Within WC, cubic S2Ti is found to have a V/N of 18.7 Å³ per atom. In experiments on S2Ti (C2/m), the volume is 39.12 Å³/atom (diffraction).
MgTiAuAg (F-43m) was studied in rVV10, where its V/N equals 17.8 Å³ per atom.
Within BEEF-vdW, NbNi4Al5 (P4/mmm) is found to have a V/N of 13.1 Å³ per atom.
HfO2 (P42/nmc) was studied in PET-OMAD-S (machine-learned potential), where its V/N equals 10.9 Å³ per atom. As measured, HfO2 (P21/c) has a volume of 11.53 Å³/atom (diffraction).
Within r2SCAN+rVV10, Hg7Se5Te2 (R-3m) is found to have a V/N of 24.4 Å³ per atom.
Within WC, CuPt7 (Fm-3m) is found to have a V/N of 14.7 Å³ per atom. Measurements on CuPt7 (Fm-3m) find a volume of 14.77 Å³/atom (diffraction).
GeLa2Ni3 (P-6m2) was studied in PBEsol, where its V/N equals 19.4 Å³ per atom.
Within PBEsol, AlAs2Ga2InP2 (Cm) is found to have a V/N of 22.7 Å³ per atom.
Mo2Ti2V (R-3m) was studied in HSE06, where its V/N equals 15.3 Å³ per atom.
Within HISS, CuGaY2 (Fm-3m) is found to have a V/N of 22.2 Å³ per atom.
Within SevenNet-0 (machine-learned potential), AlCuPt (P-3m1) is found to have a V/N of 13.9 Å³ per atom.
Within r2SCAN, Be3MgSe4 (P-43m) is found to have a V/N of 19.4 Å³ per atom.
Within HSE06, AsB3Bi3In (Amm2) is found to have a V/N of 22.4 Å³ per atom.
Within r2SCAN, AuAlTe2 (I-42d) is found to have a V/N of 30.0 Å³ per atom.
Within N12, Cd3Pt (C2/m) is found to have a V/N of 18.7 Å³ per atom.
Bi3GaSnZn (C2) was studied in PET-OMat-S (machine-learned potential), where its V/N equals 35.6 Å³ per atom.